First-principles data

PBE gives a freestanding sheet of MoTe₂ (molybdenum ditelluride) (two layers, turned 180°, Te over a hollow) a conduction band minimum below the vacuum level of 3.8 eV.

PBEsol predicts that Pb₄GeCSn₂ [P3m1] (1 + 1 superlattice) has a N(E) within ~0.4 eV of EF of 0.446 states/eV per atom.

LDA predicts that a sheet of PtSSe (remark: doubtful) has an ionization energy of 6.2 eV.

PBE gives Mn₂Cd₂AsPI₂ [P3m1] (2 + 2 superlattice) an atomic volume of 25 Å^3/atom.

optB88-vdW predicts that ZrTiTa₂Si₃Ge [Pm] (1 + 1 superlattice) has a N(E) within ~0.4 eV of EF of 0.540 states/eV per atom.

Experiment gives NiFe (P4/mmm) a volume of 11.49 Å³/atom (diffraction). PW91 gives NiFe [P6̄m2] an atomic volume of 11 Å^3/atom.

PET-MAD-S 1.6 (machine-learned potential) predicts that Cu₂AgIn [P4/mmm] has a Voigt–Reuss–Hill shear modulus of 31.20 GPa, a Young's modulus (Voigt–Reuss–Hill average) of 85.03 GPa and a highest Γ-point phonon frequency of the simulation cell of 184.5 cm⁻¹.

PET-OMat-S (machine-learned potential) gives NbW₂CrAsP [P4mm] (1 + 1 superlattice) an atomic volume of 15 Å^3/atom.

LDA predicts that Ag3Au3In2 [P-6m2] (remark: doubtful: it includes the strain energy of another functional's geometry) has an E_f of -0.1 eV atom⁻¹.

PBE predicts that NiSi₂ (nickel disilicide) [Fm3̄m] has a N(E) within ~0.4 eV of EF of 0.295 states/eV per atom.

PBE+D3(BJ) gives a freestanding sheet of In₂Te₃ (indium(III) telluride) (two layers, parallel, Te over a deeper Te) a N(E) within ~0.2 eV of EF of 0.355 states/eV per atom and a bilayer binding energy of 0.506 J m⁻².

LAK gives a freestanding sheet of WS₂ (tungsten disulfide) (two layers, parallel, S over W) (remark: doubtful) an ionization energy of 5.4 eV.

HSEsol predicts that a freestanding sheet of Bi₂SeTe₂ (two layers, parallel, Te over Bi) has a calculated Eg of 1.0 eV.

PBE+D3(BJ) gives a sheet of Sb2SeTe2 (two layers, turned 180°, Te over Sb) an a-axis length of 4.162 Å, a nearest-neighbor distance averaged over all atoms of 2.949 Å, a thickness t measured between outermost atomic centres of 17.28 Å and a distance between the centres of the two layers of 10.00 Å.

rSCAN predicts that Pd₂Ni₂SeSTe₂ [P3m1] (1 + 1 superlattice) has a N(E) within ~0.4 eV of EF of 0.573 states/eV per atom.

PBE gives a freestanding sheet of PtS₂ (platinum disulfide) (two layers, turned 180°, S over S) a conduction band minimum below the vacuum level of 4.7 eV.

PBE gives CsAgO [Cmcm] an electron effective mass of 1.07 m₀.

r2SCAN predicts that CsRbBr2 [P4/mmm] (2 + 2 superlattice) has a density of 4.154 g/cm³, a nearest-neighbor distance averaged over all atoms of 3.647 Å, an a-axis length of 4.223 Å, a lattice parameter c of 16.95 Å, an average nearest-neighbor distance around Cs (CN = 8) of 3.709 Å and an average nearest-neighbor distance around Rb (CN = 8) of 3.616 Å.

PET-OMat-S (machine-learned potential) predicts that Na₆BiP [P6̄m2] (3 + 3 superlattice) has an atomic volume of 28 Å^3/atom.

rev-vdW-DF2 predicts that a freestanding sheet of CoCl₂ (cobalt chloride) (two layers, parallel, Cl over Cl) has a largest atomic spin magnetic moment of 2.481 μ_B and a bilayer binding energy of 0.160 J m⁻².

PBEsol predicts that CaLaPbSn5 [Pmmm] (2 + 2 superlattice) has a density of 7.643 g/cm³, a nearest-neighbor distance averaged over all atoms of 3.318 Å, an a-axis length of 4.755 Å, a lattice constant b of 4.763 Å, a lattice parameter c of 18.80 Å and an average nearest-neighbor distance around Ca (CN = 12) of 3.333 Å.

PBE predicts that WSiC₂ [P6₃mc] has a N(E) within ~0.4 eV of EF of 0.391 states/eV per atom.

PBEsol predicts that Ta₄Si₃Ge [Pmmm] has an E_f of -0.3 eV atom⁻¹.

PET-MAD-S 1.6 (machine-learned potential) gives MoWB8 [Pmmn] (2 + 2 superlattice) an E_f of -0.2 eV atom⁻¹.

LDA gives PbSiSnGe [Pm] (1 + 1 superlattice) a N(E) within ~0.4 eV of EF of 0.191 states/eV per atom.

SevenNet-0 (machine-learned potential) predicts that BaPbHfSnO₆ [P4mm] (1 + 1 superlattice) has a highest Γ-point phonon frequency of the simulation cell of 708.4 cm⁻¹.

PBE predicts that Cu6PdRhN2 [P4/mmm] (2 + 2 superlattice) has a density of 8.816 g/cm³, a nearest-neighbor distance averaged over all atoms of 2.097 Å, an a-axis length of 3.875 Å, a lattice parameter c of 15.52 Å, an average nearest-neighbor distance around Pd (CN = 12) of 2.747 Å and an average nearest-neighbor distance around Rh (CN = 12) of 2.736 Å.

AM05 gives a freestanding sheet of Hf₂N₂IBr (two layers, turned 180°, I over N) (remark: doubtful) an ionization energy of 5.3 eV.

Measurements on CoPt (P4/mmm) find a volume of 13.34 Å³/atom (diffraction). EAM (force field) predicts that CoPt [P4/nmm] (4 + 4 superlattice) (remark: doubtful: it relaxed to a cell whose proportions differ from the given one's by over 8%) has an atomic volume of 13 Å^3/atom.

PBEsol predicts that Cs₂IBr [Pmma] (4 + 4 superlattice) has an orientationally averaged effective hole mass (harmonic average) of 0.962 m₀.

rev-vdW-DF2 predicts that Sn₂SeS [Pmc2₁] (1 + 1 superlattice) has an atomic volume of 26 Å^3/atom.

PBEsol gives CsSnCl2Br [P4/mmm] (remark: doubtful: the gap is so narrow that the bands may be inverted) an orientationally averaged effective hole mass (harmonic average) of 0.046 m₀.